First-principles data

With PBE+D3, we obtain for hexagonal zinc telluride in No. 186 an elastic stiffness c33 of 96.37 GPa and an elastic stiffness c44 of 18.62 GPa.
Calculations on ordered AlP<sub>0.4</sub>As<sub>0.4</sub>Sb<sub>0.2</sub> in No. 119 with DFT-LDA yield an elastic stiffness c33 of 110.1 GPa, an elastic stiffness c44 of 50.88 GPa, a Poisson's ratio (Hill) of 0.276, an estimated Vickers hardness (empirical correlation) of 6.034 GPa, a speed of sound (longitudinal, polycrystalline) of 6.127 km s⁻¹ and a polycrystalline shear wave velocity of 3.410 km s⁻¹.
Calculations on ordered BaHf<sub>0.5</sub>Zr<sub>0.5</sub>O<sub>3</sub> in No. 123 with PBE+D3(BJ)-ATM yield an elastic stiffness c33 of 314.1 GPa and an elastic stiffness c44 of 87.76 GPa.
With DFT (PBE), we obtain for NbSnSr<sub>2</sub>O<sub>6</sub> in No. 123 an elastic stiffness c33 of 216.2 GPa and an elastic stiffness c44 of 57.51 GPa.
Calculations on GaSc<sub>2</sub>YN<sub>4</sub> in No. 166 (keeping the YSc<sub>2</sub>InN<sub>4</sub> lattice) with DFT (PBEsol) yield an elastic stiffness c33 of 335.3 GPa, an elastic stiffness c44 of 56.53 GPa, a Poisson's ratio (Hill) of 0.357, a speed of sound (longitudinal, polycrystalline) of 6.381 km s⁻¹, a polycrystalline shear wave velocity of 3.010 km s⁻¹ and a Debye temperature (elastic) of 436.8 K.
With DFT (r2SCAN), we obtain for CuNa<sub>2</sub>KO<sub>2</sub> in No. 107 an elastic stiffness c33 of 56.27 GPa, an elastic stiffness c44 of 0.35 GPa and a Poisson's ratio (Hill) of 0.421.
Calculations on Ta3C2Si in P63/mmc with DFT (PBEsol) yield an elastic stiffness c33 of 351.8 GPa, an elastic stiffness c44 of 196.2 GPa, a Poisson's ratio (Hill) of 0.307, a speed of sound (longitudinal, polycrystalline) of 5.669 km s⁻¹, a polycrystalline shear wave velocity of 2.993 km s⁻¹ and a Debye temperature (elastic) of 427.8 K.
With GFN1-xTB (tight binding), we obtain for MoTiS<sub>4</sub> in No. 187 (remark: doubtful: it relaxed to a cell whose proportions differ from the given one's by over 8%) an elastic stiffness c33 of 80.59 GPa, an elastic stiffness c44 of 3.56 GPa and a Poisson's ratio (Hill) of 0.348.
With DFT (PBE), we obtain for matlockite-type SrFCl an elastic stiffness c33 of 63.97 GPa, an elastic stiffness c44 of 23.78 GPa, a Poisson's ratio (Hill) of 0.292, a speed of sound (longitudinal, polycrystalline) of 4.476 km s⁻¹, a polycrystalline shear wave velocity of 2.426 km s⁻¹ and a Debye temperature (elastic) of 294.9 K. In experiments on it, the C33 is 76.8 GPa (ultrasonic and Brillouin scattering) and the C44 is 28.7 GPa (ultrasonic and Brillouin scattering).
Calculations on magnesium germanium nitride in No. 166 (keeping the MgSnN<sub>2</sub> lattice) with WC yield an elastic stiffness c33 of 253.8 GPa, an elastic stiffness c44 of 75.30 GPa, a Poisson's ratio (Hill) of 0.158, a speed of sound (longitudinal, polycrystalline) of 6.293 km s⁻¹, a polycrystalline shear wave velocity of 4.010 km s⁻¹ and a Debye temperature (elastic) of 580.6 K.
With DFT (PBE), we obtain for Cu2NiO3 in P42/mmc an elastic stiffness c33 of 351.5 GPa and an elastic stiffness c44 of 14.41 GPa.
Calculations on defect chalcopyrite CdGa2S4 in I-4 with AM05 yield an elastic stiffness c33 of 54.18 GPa, an elastic stiffness c44 of 32.84 GPa, a Poisson's ratio (Hill) of 0.256, a speed of sound (longitudinal, polycrystalline) of 4.128 km s⁻¹, a polycrystalline shear wave velocity of 2.363 km s⁻¹ and a Debye temperature (elastic) of 276.2 K. In the lab, CdGa2S4 (phase not stated) shows a Debye temperature of 373 K (80 K, calorimetric, effective value from heat capacity at the stated temperature).